DFT results

BLYP+D3(BJ) run on Sb2S3 (space group Pnma, #62) (remark: doubtful: it includes the strain energy of another functional's geometry) finished: E_form = -0.58 eV atom⁻¹ [experiment: formation enthalpy = -157.7 kJ/mol (298 K)]
DFT (PBE) run on Hf3S5Se (space group P3m1) (remark: doubtful: it includes the strain energy of another functional's geometry) finished: E_form = -1.59 eV atom⁻¹
DFT (PBE) run on CuTaO3 (space group R-3c, #167) finished: E_form = -2.00 eV atom⁻¹
DFT (PBE) run on Si2CGe (space group Pmm2, #25) finished: E_form = 0.38 eV atom⁻¹
PET-MAD-S 1.6 (machine-learned potential) run on NbW2Si6 (space group C222) finished: E_form = -0.33 eV atom⁻¹
DFT (PBE) run on Ca3Mg2Ni13 (space group R-3m) finished: E_form = -0.17 eV atom⁻¹
MS2 run on PtSi (space group P4/nmm, #129) (remark: doubtful: it includes the strain energy of another functional's geometry) finished: E_form = -0.48 eV atom⁻¹ [experiment: PtSi (Pnma): formation enthalpy = -120 kJ/mol, or -0.62 eV/atom (298.15 K)]
DFT (PBEsol) run on Cu2CdGeO4 (space group I4mm, #107) finished: E_form = -0.76 eV atom⁻¹